Calculated properties

Measurements on Na3Sb (P63/mmc) find a volume of 29.48 Å³/atom (diffraction). hexagonal Na3Sb [P63/mmc] was studied in DFT-PBE, where its volume equals 29.8 Å³/atom.